{"compound": "Th2Cs2As3", "space_group": "P-6m2, no. 187", "method": "rev-vdW-DF2", "calculated band gap [eV]": 0.00}
{"compound": "CaFeHfSb2P6O24", "space_group": "R3, no. 146", "method": "r²SCAN+U", "bulk modulus [GPa]": 62}
{"compound": "Cs8TaNbAs2S6", "space_group": "R3", "method": "HSE06+D3", "volume [Å³ per atom]": 36.8}
{"compound": "AgScS2", "space_group": "Pnma", "system": "carriers: holes", "method": "HSE06", "hole mass in HSE06, in the lightest direction [mₑ]": 0.55, "hole mass in HSE06, in the heaviest direction [mₑ]": 1.43, "assured density-of-states mass of the holes in HSE06 [mₑ]": 0.81, "complexity factor of the holes in HSE06": 1.0, "assured complexity factor of the holes in HSE06": 1.0, "least vertical distance from the holes' band to the next, near its edge, in HSE06 [eV]": 0.15}
{"compound": "Gd8Si4O19", "space_group": "P1, no. 1", "method": "r²SCAN", "density [g/cm³]": 6.73, "energy above competing phases [meV/atom]": 23, "cohesive energy [eV/atom]": 6.88}
{"compound": "BaPbAl4O14B4", "space_group": "P-1, no. 2", "method": "r²SCAN", "volume [Å³ per atom]": 12.7}
{"compound": "TlInSe2", "space_group": "R-3m", "method": "r²SCAN", "electronic permittivity by r2SCAN": 11.00}
{"compound": "Gd2MgZrO6", "space_group": "P21/c", "method": "r²SCAN", "remark": "without LO-TO splitting", "highest zone-center phonon [cm⁻¹]": 675}
{"compound": "InPtBa2", "space_group": "Amm2, no. 38", "method": "a learned potential, on a structure that the potential relaxed and DFT didn't", "volume by a learned potential, on a structure that it relaxed and DFT didn't [Å³ per atom]": 34.09, "formation energy by a learned potential, on a structure that it relaxed and DFT didn't [eV per atom]": -0.541, "energy above rivals by a learned potential, on a structure that it relaxed and DFT didn't [meV per atom]": 79}
{"compound": "RuCuSr2O6", "space_group": "Cm, no. 8", "method": "r²SCAN", "density [g/cm³]": 6.08, "energy above competing phases [meV/atom]": 31, "cohesive energy [eV/atom]": 4.98}
{"compound": "Ga2Co5La2", "space_group": "R-3m, no. 166", "system": "(11-26) slab", "method": "r²SCAN", "surface energy [J/m²]": 1.28}
{"compound": "V2SnO6", "space_group": "P-31m, no. 162", "method": "r²SCAN", "bulk modulus [GPa]": 225}
{"compound": "Zn2Cd2PSe2I", "space_group": "Pc, no. 7", "method": "HSE06", "calculated band gap [eV]": 2.14}
{"compound": "Ni8Cu3ZnGa2Ge5", "space_group": "Amm2", "system": "(001) surface", "method": "r²SCAN", "remark": "on the Ga side of (001), next to Ni", "barrier to splitting adsorbed H2 in r2SCAN [eV]": 0.09, "transition-state energy for splitting H2 in r2SCAN [eV]": -0.25, "energy of H2's fragments side by side in r2SCAN [eV]": -0.42}
{"compound": "Th3TeO8", "space_group": "Cm, no. 8", "method": "r²SCAN+rVV10", "formation energy [eV per atom]": -3.39}
{"compound": "PtMgTeO6", "space_group": "P-31c, no. 163", "method": "a hybrid's calculation of manganese's light (HSE06 ΔSCF on r²SCAN+U's structure, scaled to measurement)", "energy of Mn²⁺'s emission [eV]": 2.03}